Simulation summary

antiferrodistortive strontium titanate, (001) plane strained biaxially by +1.5%; PBEsol; lowest optical-branch frequency at the BZ center (negative for an imaginary mode) -154.1 cm^-1; mean high-frequency relative permittivity 6.395; directionally averaged long-wavelength refractive index 2.529; vs measured: unstrained SrTiO3 (Pm-3m): refractive index 2.49; unstrained SrTiO3 (perovskite, Pm-3m): electronic permittivity 5.2
molybdenum ditelluride, freestanding sheet; PBE; unit-cell edge length a 3.452 Å; unit cell dimension b 6.361 Å; average nearest-neighbor distance 2.741 Å; distance between the outermost atomic planes 4.128 Å; smallest first-neighbour distance of molybdenum 2.700 Å; longest Mo–neighbour distance in the first coordination sphere 2.889 Å
rock-salt HfC [Fm-3m], -3% biaxial strain in the (001) plane; PET-OMat-S (machine-learned potential); total energy per atom referenced to zero strain 43.09 meV atom⁻¹; average in-plane stress (tensile positive) -20.05 GPa
TaBiV2O10 [Pm], at 6 GPa; PET-OMat-S (machine-learned potential); volume per atom 13.6 Å3/atom
BeZn$_{2}$SSe$_{2}$ [P3m1]; PBEsol; volume per atom 19.6 Å3/atom
zirconium ditelluride [P$\bar{3}$m1], in the PtTe$_{2}$ lattice; LDA (VWN); near-Fermi-level density of states (DOS, window half-width ≈ 0.2 eV) 0.525 states/eV per atom; mean magnitude of the group velocity on the Fermi surface 4.266 10⁵ m/s
BST50 [P4mm], uniaxial [110] strain of +1.6%, laterally clamped; PBEsol; theoretical bandgap energy 1.80 eV; vs measured: Ba0.5Sr0.5TiO3 (alloy, Pm-3m): optical gap 3.2 eV (film, spin-coated at 8000 rpm on Si, annealed at 850 C, Tauc plot from reflectance)
ordered Cd$_{0.5}$Hg$_{0.5}$S [P3m1]; r2SCAN; theoretical min. direct gap 0.629 eV
Cs$_{2}$CuInBr$_{6}$ [I4/mmm]; PBE; E$_{form}$ -1.21 eV atom⁻¹
Ba$_{2}$ZrSnO$_{6}$ [P4/mmm], +2.4% biaxial strain parallel to (001), zero out-of-plane strain; HSE06@PBE; theoretical min. direct gap 3.919 eV; vs measured: unstrained BaZr0.5Sn0.5O3 (alloy, Pm-3m): band gap 4.2 eV (UV-vis diffuse reflectance at room temperature)
WPdSi [Pnma], +2% biaxial strain parallel to (001), zero out-of-plane strain; PET-MAD-S 1.6 (machine-learned potential) (remark: doubtful: it relaxed to a cell whose proportions differ from the given one's by over 8%); total energy per atom referenced to zero strain 15.68 meV atom⁻¹; average in-plane stress (tensile positive) 8.101 GPa
CuCd [Pm$\bar{3}$m], in the CuZn lattice; r2SCAN (remark: without LO-TO splitting); highest optical phonon frequency at Γ 262 cm^-1